Calculated properties

## OsBr2F2 (space group Cmmm, orthorhombic)
HSE results
computed energy gap: 2.46 eV

## Tl4SiS4 (space group Cc, monoclinic)
HSE results
computed energy gap: 2.53 eV
observed: Tl4SiS4 (phase not stated): band gap 2.2 eV

## Zn2Cr3O8 (space group P63mc, hexagonal)
HSE results
computed energy gap: 1.98 eV

## BaCa2O3 (space group P-3m1, trigonal)
HSE results
computed energy gap: 3.86 eV

## Pb3CdSe4 (space group R-3m, rhombohedral)
HSE results
computed energy gap: 0.89 eV

## Ca5Al9 (space group R-3m)
r²SCAN results
computed energy gap: 0.00 eV

## K3SbS4 (space group I-43m, cubic)
HSE results
computed energy gap: 3.36 eV

## AgCuFeO4 (space group C2/m)
r2SCAN+U results
computed energy gap: 0.27 eV

## orthorhombic I (space group Cmce)
HSE results
computed energy gap: 1.68 eV
observed: band gap 1.3 eV

## Y2Si2O7 (space group Fd-3m, cubic)
HSE results
computed energy gap: 6.74 eV

## KInF4 (space group Cmcm)
HSE results
computed energy gap: 6.68 eV

## CaNi4O8 (space group R-3m, rhombohedral)
r²SCAN results
computed energy gap: 0.31 eV